With r²SCAN, we obtain for SnGe (P63/mmc) (at 4.5 GPa) (remark: doubtful: it includes the strain energy of another functional's geometry) an enthalpy difference with respect to the zincblende (ZB) structure of 142.9 meV atom⁻¹.
With PBE, we obtain for tetragonal Mn4YLa3Si4 (#99) a volume of 20.4 A^3/atom.
Calculations on a sheet of TiS2 (on the lattice of SnS2) with LDA yield an ionization potential of 6.45 eV.
With LDA, we obtain for cubic RuSi2 (#225) (in the CoSi2 lattice) a N(E_F) of 0.703 states/eV per atom.
Calculations on cubic CoRhFe2 (#225) with SevenNet-0 (machine-learned potential) yield a volume of 12.9 A^3/atom.
Calculations on orthorhombic titanium orthosilicate (#65) ([001] axis strained uniaxially by +3%) with rigid-ion Morse (force field) yield a volume of 9.5 A^3/atom.
With HSE06@PBE, we obtain for monoclinic tantalum pentoxide (#8) (+4.5% axial strain along [001] at fixed cross-section) a theoretical energy gap of 4.77 eV. When unstrained Ta2O5 (Amm2) is measured, the band gap is 4.0 eV (powder, diffuse reflectance).
Calculations on orthorhombic AlB3N3As (#25) with PBE+D3(BJ) (remark: without LO-TO splitting) yield an ω_max(Γ) of 1327 1/cm.